DFT results

According to HSE06@PBE, AlIn<sub>3</sub>Mg<sub>2</sub>O<sub>8</sub> (R-3m, #166) has a calculated band gap of 3.71 eV.
At the DFT-PBE level, BaPbSr<sub>2</sub>HF<sub>7</sub> (Pm, #6) shows a calculated band gap of 3.97 eV.
At the AM05 level, alpha-quartz SiO<sub>2</sub> shows a calculated band gap of 5.80 eV. Measurements on SiO2 (P3121) find a band gap of 8.9 eV (α-quartz).
At the LAK level, the (001) surface of B20 RuGe (P213) (4.8 Å film) shows a calculated band gap of 0.00 eV. When bulk RuGe (B20 cubic, P213) is measured, the band gap is 0.15 eV (ceramic, electrical resistivity).
According to revPBE, Al<sub>2</sub>InAs<sub>3</sub>(100) surface (I-4m2, #119) (6.1 Å film) has a calculated band gap of 0.23 eV.
At the PW91 level, GeTe(10-10) surface (P6<sub>3</sub>/mmc, #194) (14.7 Å film) shows a calculated band gap of 0.00 eV. In experiments on bulk GeTe (R3m), the optical gap is 0.8 eV (crystalline, approximate absorption edge, probably Burstein-shifted above the true gap).
At the hybrid DFT (HSE06) level, the (010) surface of LuScAlN3 (Imm2) (9.0 Å film) shows a calculated band gap of 1.82 eV.
At the hybrid DFT (HSE06) level, Sn<sub>2</sub>SiGeO<sub>8</sub> (Immm, #71) shows a calculated band gap of 3.39 eV.
At the GW (G0W0 from PBEsol) level, Li<sub>3</sub>PS<sub>4</sub> (I-42m, #121) shows a calculated band gap of 4.41 eV.
According to hybrid DFT (HSE06), ordered ZnS<sub>0.5</sub>Te<sub>0.5</sub>(11-20) surface (P3m1, #156) (4.0 Å film) has a calculated band gap of 3.91 eV. Measurements on bulk ZnS0.5Te0.5 (alloy) find a band gap of 2.36 eV.
At the PBE0@PBE level, a two-dimensional crystal of AlPN<sub>2</sub> (C2/m, #12) (2 layers) shows a calculated band gap of 3.30 eV.
According to GW (G0W0 from PBE), SnZrSrBaO<sub>6</sub> (F-43m, #216) has a calculated band gap of 6.21 eV.